TlHgGaF6 in P312, In substituting for Tl, 25% In; r2SCAN; calculated maximum bandgap in the neighbourhood of the Fermi energy: 2.060 eV; calculated gap between the highest occupied and lowest unoccupied levels: 2.060 eV
ferroelectric NbLiO3; r²SCAN+D3(BJ); calculated maximum bandgap in the neighbourhood of the Fermi energy: 4.016 eV; calculated gap between the highest occupied and lowest unoccupied levels: 4.016 eV; vs experimental value: band gap = 4.0 eV (trigonal)
Rb2PdI2Br4 in I4/mmm; RS-DDH; calculated maximum bandgap in the neighbourhood of the Fermi energy: 1.303 eV; calculated gap between the highest occupied and lowest unoccupied levels: 1.303 eV
UBi2O6 in P-3m1; DD-RSH-CAM; calculated maximum bandgap in the neighbourhood of the Fermi energy: 3.512 eV; calculated gap between the highest occupied and lowest unoccupied levels: 3.512 eV
Al3InN4 in Amm2, No. 38, V_Al^0 (site 1 of 2), simulation box of 32 atoms; HSE06 (remark: doubtful: the moment doesn't fit the electron count, so bands are partly filled on this k-mesh); calculated maximum bandgap in the neighbourhood of the Fermi energy: 1.270 eV; calculated gap between the highest occupied and lowest unoccupied levels: 0.000 eV; total magnetic moment per cell: 2 μB; largest local spin magnetic moment μ_spin: 0.629 μB
AgRuF6 in R-3, No. 148; CAM-B3LYP; calculated maximum bandgap in the neighbourhood of the Fermi energy: 4.594 eV; calculated gap between the highest occupied and lowest unoccupied levels: 4.594 eV; largest local spin magnetic moment μ_spin: 2.277 μB
AgP2BiS6 in P-1; HSE06; calculated maximum bandgap in the neighbourhood of the Fermi energy: 2.127 eV; calculated gap between the highest occupied and lowest unoccupied levels: 2.127 eV; vs experimental value: band gap = 1.7 eV (powder, 295 K, diffuse reflectance)
Pb2ZrTiO6 in Cm, Y substituting for Zr, 1 in 4; HSE06; calculated maximum bandgap in the neighbourhood of the Fermi energy: 3.780 eV; calculated gap between the highest occupied and lowest unoccupied levels: 0.000 eV